r2SCAN run on In2IBr [Pmmn, #59] finished: volume per atom = 35.2 Å^3/atom
r2SCAN run on LiLuO2 [Pnma, #62] finished: volume per atom = 11.7 Å^3/atom
HSE06+D3 run on HgI [R-3m, #166] finished: volume per atom = 39.1 Å^3/atom; vs measured: HgI (I4/mmm): volume 35.39 Å³/atom (diffraction)
r2SCAN run on LiInS2 [Cmmm, #65] finished: volume per atom = 24.0 Å^3/atom; vs measured: LiInS2 (Pna21): volume 22.43 Å³/atom (diffraction)
r2SCAN run on Zn2NCl [Pna21, #33] finished: volume per atom = 16.9 Å^3/atom
HSE06 run on K2TiSi3O9 [P63/m, #176] finished: volume per atom = 13.3 Å^3/atom; vs measured: volume 13.16 Å³/atom (diffraction)
r2SCAN+rVV10 run on Zr2S [Pnnm, #58] finished: volume per atom = 18.5 Å^3/atom
r2SCAN run on WReAl [P4/nmm, #129] finished: volume per atom = 14.9 Å^3/atom